Computed values

Calculations on strontium chloride(010) surface (space group Pnnm, orthorhombic) (6.6 Å thick film) with r2SCAN+D3(BJ) yield an electron affinity of 2.0 eV.
With PBEsol, we obtain for a slab model of the (10-10) surface of zinc telluride (thickness t ≈ 11 Å) an electron affinity of 3.5 eV.
Calculations on a two-dimensional crystal of PbSnO2 (space group P21/m, monoclinic) (1L nanosheet) with r2SCAN+rVV10 yield an electron affinity of 2.0 eV.
With PBE, we obtain for Pb6S5Se(110) surface (space group P2/m, monoclinic) (3.7 Å thick film) an electron affinity of 3.6 eV.
With LDA, we obtain for a two-dimensional crystal of In2SeS (space group R3m, rhombohedral) (1L nanosheet) (remark: doubtful) an electron affinity of 4.7 eV.
With HSE03, we obtain for GaAl2AsSb2(100) surface (space group Imm2, orthorhombic) (6.4 Å thick film) an electron affinity of 4.8 eV.
With PW91, we obtain for indium nitride(11-20) surface (3.6 Å thick film) an electron affinity of 4.5 eV. When InN (P63mc) is measured, the electron affinity is 5.8 eV (approximate value).
Calculations on Mg4ZnO5(100) surface (space group C2/m, monoclinic) (4.3 Å thick film) with LDA yield an electron affinity of 4.3 eV.
With vdW-DF-cx, we obtain for a two-dimensional crystal of 2H-molybdenum ditelluride (N = 2 layers) an electron affinity of 3.9 eV. As measured, MoTe2 (P63/mmc) has an electron affinity of 4.14 eV (film, 5.6 nm, UPS valence edge combined with the Tauc gap).
Calculations on CdZnO2(11-20) surface (space group P3m1, trigonal) (5.2 Å thick film) with PBEsol+D3(BJ) yield an electron affinity of 4.7 eV.
Calculations on InGaAlP3(010) surface (space group Cm, monoclinic) (3.9 Å thick film) with PBE yield an electron affinity of 3.7 eV.
Calculations on Ga3P2As(11-20) surface (space group P3m1, trigonal) (7.8 Å thick film) with r2SCAN yield an electron affinity of 4.1 eV.
With r2SCAN, we obtain for zinc tin nitride(100) surface (space group Pca21, orthorhombic) (14.8 Å thick film) an electron affinity of 5.1 eV.
With PBEsol, we obtain for a two-dimensional crystal of Pt2SSe3 (space group P2/m, monoclinic) (1L nanosheet) an electron affinity of 4.6 eV.
With HSEsol, we obtain for TaVO5(100) surface (space group Pmn21, orthorhombic) (5.6 Å thick film) an electron affinity of 4.5 eV.
With PBE, we obtain for a two-dimensional crystal of tin diselenide an electron affinity of 5.1 eV.
With r2SCAN+rVV10, we obtain for a sheet of Sb2Se2Te (space group R3m) (3 layers) (remark: doubtful) an electron affinity of 5.5 eV.
With r2SCAN, we obtain for a slab model of the (010) surface of ScInN2 (approximately 8 Å thick, {110} in cubic notation) an electron affinity of 4.1 eV.
With HSE06@PBE, we obtain for rutile-type silica(100) surface (4.2 Å thick film) an electron affinity of 3.8 eV. Experimentally, SiO2 (amorphous) has an electron affinity of 0.9 eV (300 K, approximate).
With PBE, we obtain for In3Al2PAs4(010) surface (space group Cm, monoclinic) (4.2 Å thick film) an electron affinity of 3.6 eV.
With RPBE+D3, we obtain for a two-dimensional crystal of BiSb3Se2Te4 (space group Cm, monoclinic) (1L nanosheet) an electron affinity of 4.1 eV.
Calculations on a (001)-oriented surface of galena (lead(II) sulfide) (6.0 Å thick film) with PBEsol yield an electron affinity of 3.0 eV. Experiment gives PbS (Fm-3m) an electron affinity of 4.6 eV (300 K).
Calculations on MgZnO2(11-20) surface (space group P3m1, trigonal) (4.9 Å thick film) with HSE06@PBE yield an electron affinity of 3.3 eV.
With PBE, we obtain for Ag2ClBr(11-20) surface (space group R-3m, rhombohedral) (8.1 Å thick film) an electron affinity of 4.6 eV.
With HSE06@PBE, we obtain for a two-dimensional crystal of gallium telluride (space group R3m, rhombohedral) (N = 3 layers) (remark: doubtful) an electron affinity of 3.9 eV.
With PBE0@PBE, we obtain for In2AlPAs2(010) surface (space group Cm, monoclinic) (6.3 Å thick film) an electron affinity of 4.1 eV.
Calculations on cotunnite-type calcium fluoride(001) surface (7.0 Å thick film) with PBEsol yield an electron affinity of 1.3 eV.
With HSE06@PBE, we obtain for a two-dimensional crystal of BiSbS3 (space group P21/m, monoclinic) (N = 3 layers) an electron affinity of 5.0 eV.
Calculations on a sheet of GeBi2Te4 (space group R-3m) (2 layers) with rev-vdW-DF2 yield an electron affinity of 4.4 eV.
With PBEsol, we obtain for In3Al2As5(100) surface (space group Imm2, orthorhombic) (8.4 Å thick film) an electron affinity of 4.0 eV.
Calculations on a two-dimensional crystal of Ga3Te2Se with r2SCAN (remark: doubtful) yield an electron affinity of 3.6 eV.
Calculations on a two-dimensional crystal of Sn2SSe (space group P21/m, monoclinic) (N = 2 layers) with PBE0@PBE yield an electron affinity of 3.2 eV.